{"compound": "fluorite-type cobalt disilicide (110) surface", "space_group": "Fm3̄m", "system": "thickness t = 7.5 Å", "experiment": "CoSi2 (Fm-3m): work function 4.62 eV (polycrystal)", "method": "DFT (LDA)", "work function φ [eV]": 5.2}
{"compound": "PdNiGeSi", "space_group": "Pmc21", "system": "(010) surface, 12.1 Å film", "method": "DFT-PBE", "average nearest-neighbor distance [angstrom]": 2.374, "slab thickness between the outermost nuclei [angstrom]": 10.79, "separation of the closest pair of atoms [angstrom]": 2.340}
{"compound": "alpha-beryllium bromide", "experiment": "density 3.465 g/cm³ (orthorhombic, 298 K), a = 5.569, b = 10.405, c = 5.543 Å (diffraction, on the paper's own axes)", "method": "PBE+D3(BJ)", "density [g/cm^3]": 3.554, "average nearest-neighbor distance [angstrom]": 2.189, "unit cell dimension a [angstrom]": 5.505, "unit-cell edge length b [angstrom]": 10.42, "c lattice constant [angstrom]": 5.499, "average distance between Br and its 2 nearest neighbours [angstrom]": 2.189}
{"compound": "CdCl2-type nickel(II) chloride", "space_group": "R3̄m", "experiment": "volume 20.31 Å³/atom (diffraction)", "method": "PBE+D3(BJ)", "volume per atom [Å³ per atom]": 20}
{"compound": "β-nickel monoaluminide (110) surface", "system": "thickness t = 18.4 Å", "experiment": "work function 4.81 eV (CsCl structure (B2), (110) face, photoemission low-energy cutoff)", "method": "DFT-PBE", "work function φ [eV]": 4.7}
{"compound": "tetragonal ordered Rb₀.₅K₁.₅SeBr₆", "space_group": "P4̄m2", "method": "DFT-PBE", "remark": "doubtful: the cell and its end members may not have kept one structure", "mixing enthalpy with respect to Fm3̄m K₂SeBr₆ and Fm3̄m Rb₂SeBr₆ [meV per atom]": 0.261}
{"compound": "trigonal SnGe₂SeTe₂", "space_group": "P3m1", "method": "rSCAN", "remark": "doubtful: it includes the strain energy of another functional's geometry", "ΔE_f [eV atom⁻¹]": -0.1}
{"compound": "monoclinic TaMo₃Se₈", "space_group": "Cm", "system": "two-dimensional crystal, 1 layer thick", "method": "rVV10", "cleaving energy [J m⁻²]": 0.5}
{"compound": "MgTiO3", "system": "neutral O vacancy in a sheet, 30-atom cell, from the pure elements", "method": "DFT-r2SCAN", "remark": "doubtful", "formation enthalpy [eV]": 6.2}
{"compound": "tetragonal WSi2", "space_group": "I4/mmm", "experiment": "volume 13.48 Å³/atom (diffraction)", "method": "AM05", "volume per atom [Å³ per atom]": 13}
{"compound": "InGa3Al2N6", "space_group": "P3m1", "method": "DFT (LDA)", "c13 [GPa]": 101.0, "c33 [GPa]": 377.6, "c44 [GPa]": 83.48, "Poisson's ratio from the Hill-averaged bulk and shear moduli": 0.274, "H_V (empirical estimate) [GPa]": 15.06}
{"compound": "orthorhombic CoNi₂Cu₃ (110) surface", "space_group": "Pmmm", "system": "thickness t = 4.1 Å", "method": "DFT-PBEsol", "work function φ [eV]": 5.0}